DFT results

As measured, Sb (Pm-3m) at ambient pressure has a volume of 31.55 Å³/atom (diffraction). According to PET-OMat-S (machine-learned potential), Sb in Pm-3m (at 8 GPa) has a mean atomic volume of 26.7 Å3/atom. According to PET-MAD-S 1.6 (machine-learned potential), YAl2N3 in Cmc21 has a mean atomic volume of 12.4 Å3/atom. At the r2SCAN meta-GGA level, YRu2P2 in I4/mmm (ε_[001] = +2%, uniaxial) shows a mean atomic volume of 15.8 Å3/atom. Experimentally, Si (Fd-3m) has a volume of 20.02 Å³/atom (diffraction). According to DFT-LDA, diamond cubic Si in Fd-3m has a mean atomic volume of 19.6 Å3/atom. According to DFT-LDA, Cd6S2SeTe3 in Cm has a mean atomic volume of 28.9 Å3/atom. At the PET-MAD-S 1.6 (machine-learned potential) level, CuAu-I GaAlAs2 shows a mean atomic volume of 22.9 Å3/atom. Experimentally, unstrained AgFeO2 (R-3m) has a volume of 12.39 Å³/atom (diffraction). According to GGA-PBE, AgFeO2 in Cmcm (ε_[100] = +3%, uniaxial) has a mean atomic volume of 12.9 Å3/atom. According to PET-OMAD-S+D3(BJ) (machine-learned potential), In2Al3As5 in R3m ((0001) biaxial strain, ε = +1%) has a mean atomic volume of 24.6 Å3/atom. According to GGA-PBE, HfTi2NbN4 in Pmm2 (at 3 GPa) has a mean atomic volume of 10.4 Å3/atom. According to PET-OMAD-S (machine-learned potential), RuW2NbO8 in Cmmm (ε_[001] = +3%, uniaxial) has a mean atomic volume of 11.2 Å3/atom. At the r2SCAN meta-GGA level, Hf2Zr2NbN5 in I4/mmm (+2% biaxial strain in the (110) plane) shows a mean atomic volume of 12.0 Å3/atom. According to PET-OMat-S (machine-learned potential), PtNi3Si4 in Pm (2.5 GPa) has a mean atomic volume of 12.8 Å3/atom. When Cd (P63/mmc) is measured, the volume is 21.59 Å³/atom (diffraction). At the GGA-PBEsol level, hcp Cd in P63/mmc shows a mean atomic volume of 21.4 Å3/atom. At the r2SCAN meta-GGA level, Fe2Co3Au3 in P4mm shows a mean atomic volume of 13.8 Å3/atom. According to GGA-PBE, Ca2Hg3Ge in R-3m (ε_[11-20] = +1%, uniaxial) has a mean atomic volume of 25.3 Å3/atom. Measurements on unstrained CoSi2 (Fm-3m) find a volume of 12.87 Å³/atom (diffraction). At the GFN1-xTB (tight binding) level, fluorite-type CoSi2 in Fm-3m ((111) biaxial strain, ε = -1.5%) shows a mean atomic volume of 13.5 Å3/atom.